Simulation summary

Q: What does r²SCAN give for orthorhombic Ga5 Ru2 Sr1 (#71) ([010]–[100] shear strain: +1.5%)?
A: The density of states within about 0.2 eV of the Fermi energy is 0.502 states/eV per atom, the E_strained − E_unstrained is 0.569 meV per atom and the shear component of the stress tensor is 0.651 GPa.

Q: What does GFN1-xTB (tight binding) give for trigonal C1 Ge3 Si3 Ta1 (#156)?
A: The density of states within about 0.2 eV of the Fermi energy is 0.414 states/eV per atom, the Hill-averaged shear modulus GH is 35.84 GPa, the polycrystalline Young's modulus (Hill) is 95.02 GPa, the elastic stiffness constant C11 is 143.4 GPa, the elastic stiffness constant C12 is 73.38 GPa and the elastic stiffness constant C13 is 49.09 GPa.

Q: What does PBEsol+D3(BJ) give for Li3In2 (R-3m) (+1% biaxial strain in the (0001) plane)?
A: The density of states within about 0.2 eV of the Fermi energy is 0.216 states/eV per atom.

Q: What does r2SCAN+D3(BJ) give for orthorhombic Ca2 In1 (#63) (remark: doubtful: the cell's symmetry or starting geometry may have kept it from a lower structure)?
A: The density of states within about 0.2 eV of the Fermi energy is 0.687 states/eV per atom.

Q: What does r²SCAN give for rhombohedral Ga2 In2 Se1 Te3 (#160) (biaxial ε∥ = -2.4%, (0001) plane) (remark: doubtful)?
A: The density of states within about 0.2 eV of the Fermi energy is 0.330 states/eV per atom and the E_strained − E_unstrained is 7.863 meV per atom.

Task: estimate the HSE result for tetragonal As1 Ce1 O1 Ru1 (#129).
Answer: density of states within about 0.2 eV of the Fermi energy 0.155 states/eV per atom, electron spin polarization in an energy window around EF -2.15 % and maximum local spin moment 0.900 μ_B

Task: estimate the r²SCAN result for monoclinic C1 Ca2 Fe2 Ge2 (#12).
Answer: density of states within about 0.2 eV of the Fermi energy 0.432 states/eV per atom

Task: estimate the GGA-PBEsol result for cubic Al1 Co2 Fe1 (#225).
Answer: density of states within about 0.2 eV of the Fermi energy 0.283 states/eV per atom, mean carrier speed at the Fermi energy 6.014 10⁵ m/s, electron spin polarization in an energy window around EF 49.82 %, maximum local spin moment 2.690 μ_B, spin-orbit-induced magnetic anisotropy energy (positive for an easy axis) 0.000 meV per atom and E_MCA/V (easy axis positive) 0.000 MJ/m³
When CoFe0.5Al0.5 (Pm-3m) is measured, the ordered moment is 2.68 μB (film, 10 nm, for Fe, 300 K, XMCD sum rules).

Task: estimate the vdW-DF-C09 result for hexagonal Al3 Ti4 (#191).
Answer: density of states within about 0.2 eV of the Fermi energy 0.585 states/eV per atom

Q: What does GGA-PBEsol give for tetragonal Ir4 Sn1 Zn3 (#139)?
A: The density of states within about 0.2 eV of the Fermi energy is 0.262 states/eV per atom.

Q: What does r2SCAN+SOC give for monoclinic C1 La2 N1 Ni4 Sb2 (#12) (uniaxially strained by -1.5% along [010])?
A: The density of states within about 0.2 eV of the Fermi energy is 0.677 states/eV per atom.

Q: What does optB88-vdW give for monoclinic Nb1 S6 W2 (#8) (in the unit cell of NbW2Se6)?
A: The density of states within about 0.2 eV of the Fermi energy is 0.278 states/eV per atom.

Task: estimate the MVS result for Fe3Ge (Pm-3m).
Answer: density of states within about 0.2 eV of the Fermi energy 0.380 states/eV per atom, mean carrier speed at the Fermi energy 5.388 10⁵ m/s, electron spin polarization in an energy window around EF -1.70 % and maximum local spin moment 2.698 μ_B
Experiment gives it an ordered moment of 2.2 μB (for Fe, by magnetisation measurements).

Task: estimate the GGA-PBEsol result for tetragonal Nd1 Pd2 Sn2 (#139) (uniaxial ε_[100] = -3%, ε⊥ = 0) (remark: doubtful).
Answer: density of states within about 0.2 eV of the Fermi energy 2.046 states/eV per atom and electron spin polarization in an energy window around EF 68.11 %

Task: estimate the r²SCAN result for hexagonal Cu1 In2 Ni2 Sn1 (#187).
Answer: density of states within about 0.2 eV of the Fermi energy 0.550 states/eV per atom

Task: estimate the GGA-PBEsol result for antiperovskite tetracobalt nitride (uniaxial ε_[001] = +2%, ε⊥ = 0).
Answer: density of states within about 0.2 eV of the Fermi energy 1.357 states/eV per atom, electron spin polarization in an energy window around EF -79.53 %, maximum local spin moment 1.910 μ_B, spin-orbit-induced magnetic anisotropy energy (positive for an easy axis) -0.009 meV per atom, E_MCA/V (easy axis positive) -0.136 MJ/m³ and orbital magnetic moment μL of the most magnetic species 0.066 μ_B
Measurements on Co4N (Pm-3m) find an ordered moment of 1.48 μB (film, for Co, 300 K, XMCD).

Q: What does MGGAC give for Ca2IrZnC (P4/mmm)?
A: The density of states within about 0.2 eV of the Fermi energy is 0.423 states/eV per atom.

Task: estimate the GGA-PBEsol result for cubic Mn4 Sc1 Ti1 (#216) (up-up-down-down spin configuration).
Answer: density of states within about 0.2 eV of the Fermi energy 1.507 states/eV per atom, maximum local spin moment 0.000 μ_B and E − E(FM start) 4.409 meV per Mn atom

Task: estimate the r²SCAN result for hexagonal Ca1 Ni3 Si2 (#191).
Answer: density of states within about 0.2 eV of the Fermi energy 0.598 states/eV per atom, Hill-averaged shear modulus GH 76.44 GPa, polycrystalline Young's modulus (Hill) 193.9 GPa, elastic stiffness constant C11 203.2 GPa, elastic stiffness constant C12 75.24 GPa and elastic stiffness constant C13 108.2 GPa

Task: estimate the GGA-PBEsol result for A15 Mo3Ge (under an applied pressure of 3 GPa).
Answer: density of states within about 0.2 eV of the Fermi energy 0.516 states/eV per atom

Task: estimate the LAK result for cubic In1 O1 Sc3 (#221).
Answer: density of states within about 0.2 eV of the Fermi energy 0.727 states/eV per atom

Task: estimate the MS1 result for cubic Co1 Cu4 Nb1 (#216) (remark: doubtful: a missing or small moment may come from starting with too little spin, or none).
Answer: density of states within about 0.2 eV of the Fermi energy 0.404 states/eV per atom

Task: estimate the r²SCAN result for monoclinic Ag2 In3 Sn1 (#12).
Answer: density of states within about 0.2 eV of the Fermi energy 0.393 states/eV per atom

Task: estimate the GGA-PBEsol result for Sc2SiSe (R-3m) (+3% uniaxial strain along [11-20]).
Answer: density of states within about 0.2 eV of the Fermi energy 0.267 states/eV per atom, mean carrier speed at the Fermi energy 4.787 10⁵ m/s, E_strained − E_unstrained 4.487 meV per atom and uniaxial tensile stress (negative in compression) 2.559 GPa

Task: estimate the GGA-PBEsol result for rhombohedral Ag3 Al3 Co1 (#160).
Answer: density of states within about 0.2 eV of the Fermi energy 0.502 states/eV per atom and maximum local spin moment 0.904 μ_B

Q: What does SCAN+rVV10 give for tetragonal Ag1 Bi1 Cu1 (#139) (uniaxial ε_[100] = +2.4%, ε⊥ = 0)?
A: The density of states within about 0.2 eV of the Fermi energy is 0.430 states/eV per atom, the E_strained − E_unstrained is 3.414 meV per atom and the uniaxial tensile stress (negative in compression) is 2.629 GPa.

Q: What does SCAN give for Ni3Te4 (R-3m) (at 20 GPa)?
A: The density of states within about 0.2 eV of the Fermi energy is 0.585 states/eV per atom.

Task: estimate the DFT-LDA result for W2TiSi2C5 (P3m1) (remark: doubtful: the average over energy may be far from the value at the Fermi level itself, and can even change the other way).
Answer: density of states within about 0.2 eV of the Fermi energy 0.513 states/eV per atom

Q: What does r²SCAN give for tetragonal Fe6 Ga1 Tl1 (#123) (+1.5% biaxial strain parallel to (001), zero out-of-plane strain)?
A: The density of states within about 0.2 eV of the Fermi energy is 0.597 states/eV per atom, the electron spin polarization in an energy window around EF is -40.43 %, the maximum local spin moment is 2.792 μ_B, the orbital magnetic moment μL of the most magnetic species is 0.064 μ_B, the E_strained − E_unstrained is 5.129 meV per atom and the average of the two in-plane principal stresses (tension taken as positive) is 3.704 GPa.

Task: estimate the r2SCAN+rVV10 result for hexagonal Co1 Hf6 Se2 (#189) (uniaxially strained by +1.6% along [1-100]).
Answer: density of states within about 0.2 eV of the Fermi energy 0.477 states/eV per atom, E_strained − E_unstrained 2.352 meV per atom and uniaxial tensile stress (negative in compression) 2.669 GPa

Q: What does GGA-PBEsol give for orthorhombic Bi (elemental bismuth) (#62) (under an applied pressure of 2 GPa) (remark: doubtful)?
A: The density of states within about 0.2 eV of the Fermi energy is 0.404 states/eV per atom.

Task: estimate the vdW-DF-cx result for tetragonal Ge4 Ni3 Sn1 Y2 (#115) (in the unit cell of Y2Ni3AlGe4).
Answer: density of states within about 0.2 eV of the Fermi energy 0.315 states/eV per atom